DFT results

- Sc2SeS2, sheet: HSE03 calculated band gap E_g 2.02 eV
- Tl2NiSnTe4(100) surface (No. 121), 4.2 Å thick film: DFT (PBEsol) calculated band gap E_g 0.00 eV
- MnP (Pnma), (100) surface, 5.2 Å film: DFT (PBEsol) calculated band gap E_g 0.00 eV [expt.: bulk MnP (Pnma): band gap 0 eV (a metal, no gap)]
- CuPt-ordered In2AsSb(11-20) surface (No. 160), 4.5 Å thick film: HSE06 hybrid DFT calculated band gap E_g 1.95 eV [expt.: InAs0.50Sb0.50 (alloy, zinc blende, F-43m): band gap 0.11 eV (film, 5 K, magneto-infrared transmission)]
- NbRh(110) surface (No. 123), 6.0 Å thick film: r2SCAN meta-GGA calculated band gap E_g 0.00 eV [expt.: bulk NbRh (L1_0, P4/mmm): band gap 0 eV (a metal, no gap)]
- Ta2Nb3N5 (Amm2), (010) surface, 22.2 Å film: DFT (PBE) calculated band gap E_g 0.00 eV
- InGaS3 (No. 8): HSE06@PBE calculated band gap E_g 1.91 eV [expt.: InGaS3 (P61): band gap 2.73 eV (imaging spectroscopic ellipsometry)]
- CdSnP2(11-20) surface (No. 160), 6.3 Å thick film: DFT (PBE) calculated band gap E_g 0.00 eV [expt.: bulk CdSnP2 (chalcopyrite, I-42d): band gap 1.17 eV]
- InSe (No. 160), sheet, 3 ML: PBE+D3 calculated band gap E_g 0.82 eV [expt.: InSe (layered, R3m): band gap 1.25 eV (few layers, 300 K, photocurrent spectroscopy)]
- Cd3Hg2Se5 (No. 119): DFT (PBEsol) calculated band gap E_g 0.00 eV
- Sb2SeTe2 (No. 12): HSE06 hybrid DFT calculated band gap E_g 0.28 eV [expt.: Sb2SeTe2 (alloy, R-3m): band gap 0.42 eV (98 K, FTIR)]
- CrZrN2(110) surface (No. 123), 8.8 Å thick film: DFT (PBEsol) calculated band gap E_g 0.00 eV
- NaInS2 (No. 166): DFT (PBEsol) calculated band gap E_g 1.79 eV [expt.: band gap 2.3 eV]
- MgO(110) surface (No. 216), 21.2 Å thick film: HSE06+D3(BJ) calculated band gap E_g 4.51 eV [expt.: bulk MgO (magnesia, Fm-3m): band gap 7.8 eV]
- low cristobalite (SiO2), (001) surface plane, 8.6 Å thick film: HSE06@PBE calculated band gap E_g 5.61 eV [expt.: bulk SiO2 (quartz, P3121): band gap 9.0 eV (approximate)]
- BaCaPt3O8 (R3m): r2SCAN meta-GGA calculated band gap E_g 0.87 eV
- NbNO (C2/m): HSE06@PBE calculated band gap E_g 3.01 eV [expt.: NbNO (P21/c): band gap 2.1 eV (film)]
- thortveitite (Sc2Si2O7): DFT (PBEsol) calculated band gap E_g 4.50 eV
- beta-Ge3N4: PBE0@PBE calculated band gap E_g 4.34 eV
- ScGeBiTe4 (R3m), sheet, 1 layer: DFT-LDA calculated band gap E_g 0.93 eV
- wurtzite AlP (P63mc), (10-10) surface, 10.1 Å film: PBE0@PBE calculated band gap E_g 3.26 eV [expt.: bulk AlP (adamantine, F-43m): band gap 2.41 eV (300 K)]
- InTe (C2/m), (010) surface, 4.5 Å film: DFT (PBEsol) calculated band gap E_g 0.76 eV [expt.: bulk InTe (tetragonal TlSe-type, I4/mcm): band gap 0.4 eV (77 K, scanning tunnelling spectroscopy)]
- SrNbO3 (R-3m): r2SCAN+rVV10 calculated band gap E_g 0.00 eV
- Nb2W3 (C2/m), (110) surface, 4.3 Å film: AM05 calculated band gap E_g 0.00 eV